Calculated properties

tetragonal Cs2PbI2Br2 [I4/mmm, no. 139]
functional: HSE06
theoretical energy band gap: 2.66 eV

orthorhombic NaHfF5 [Cmcm, no. 63]
functional: r²SCAN
theoretical energy band gap: 8.08 eV

trigonal Zn3O2(OH)2 [P-3m1, no. 164]
functional: r²SCAN
theoretical energy band gap: 0.00 eV

Cs2Ga2As2O7 [Imm2]
functional: HSE06
theoretical energy band gap: 4.93 eV

orthorhombic Li2HgGeSe4 [Pmn21, no. 31]
functional: HSE06
theoretical energy band gap: 2.02 eV
measured: band gap = 2.27 eV (orthorhombic)

Ag2PbSeI2 [R3m]
functional: r²SCAN
theoretical energy band gap: 1.29 eV

tetragonal zinc cyanamide (ZnCN2) [I-4m2, no. 119]
functional: HSE06
theoretical energy band gap: 4.31 eV
measured: ZnCN2 (I-42d): band gap = 4.32 eV (indirect gap)

trigonal Na3LiTi2O6 [P3112, no. 151]
functional: HSE06
theoretical energy band gap: 4.96 eV

orthorhombic antimony sulfobromide (SbSBr) [Pmmn, no. 59]
functional: r2SCAN+D4
theoretical energy band gap: 0.70 eV
measured: SbSBr (Pnma): band gap = 2.22 eV

Bi2MgSe4 [I-4m2]
functional: HSE06
theoretical energy band gap: 0.71 eV

trigonal ScTi2S4Cl3 [P-3, no. 147]
functional: HSE06
theoretical energy band gap: 0.67 eV

tetragonal SrIn3 [I4/mcm, no. 140]
functional: r2SCAN+rVV10
theoretical energy band gap: 0.00 eV

ScGeO2N [R3m]
functional: HSE06
theoretical energy band gap: 3.69 eV

ammonium bromide phase III
functional: HSE06
theoretical energy band gap: 5.57 eV

Li2SrTe2 [P-3m1]
functional: HSE06
theoretical energy band gap: 3.16 eV

monoclinic zirconium trisulfide (ZrS3) [P21/m, no. 11]
functional: HSE06+D3
theoretical energy band gap: 1.88 eV
measured: band gap = 1.91 eV

tetragonal thorium nitride fluoride (ThNF) [P4/nmm, no. 129]
functional: HSE06
theoretical energy band gap: 3.98 eV
measured: ThNF (R-3m): band gap = 3.0 eV (approximate experimental value)

LaVGe3 [P63/mmc]
functional: r2SCAN+rVV10
theoretical energy band gap: 0.00 eV

rhombohedral zinc uranate (ZnUO4) [R-3m, no. 166]
functional: HSE06
theoretical energy band gap: 3.96 eV

orthorhombic CsCaLaTe3 [Cmcm, no. 63]
functional: HSE06
theoretical energy band gap: 2.25 eV

tetragonal TiWO2(PO4)2 [P4/n, no. 85]
functional: DD-r2SCANH with spin-orbit coupling
theoretical energy band gap: 5.17 eV

K2SnF6 [P42/mnm]
functional: HSE06
theoretical energy band gap: 7.85 eV

trigonal GeTe3I2 [P-3m1, no. 164]
functional: HSE06
theoretical energy band gap: 1.11 eV

SbAsO3 [Pc]
functional: HSE06+D3
theoretical energy band gap: 3.39 eV

cubic praseodymium aluminate (PrAlO3) [Pm-3m, no. 221]
functional: HSE06
remark: 4f levels left out
theoretical energy band gap: 4.34 eV

trigonal LiPd2H2 [P-3m1, no. 164]
functional: r²SCAN
theoretical energy band gap: 0.00 eV

ferroelectric lithium tantalate [R3c, no. 161]
functional: GW (G0W0 from r2SCAN)
theoretical energy band gap: 5.90 eV
measured: band gap = 4.7 eV

tetragonal KCuSn4Te5 [I-4, no. 82]
functional: HSE06
theoretical energy band gap: 0.98 eV

orthorhombic Cs2Na2ZrTe4 [C222, no. 21]
functional: HSE06
theoretical energy band gap: 2.51 eV

rhombohedral Y2Rh4PbBi [R-3m, no. 166]
functional: r²SCAN
theoretical energy band gap: 0.00 eV

trigonal Rb2KGe3Cl9 [P3c1, no. 158]
functional: HSE06
theoretical energy band gap: 4.02 eV

tetragonal RbAgO [I4/mmm, no. 139]
functional: DD-r2SCANH with spin-orbit coupling
theoretical energy band gap: 3.97 eV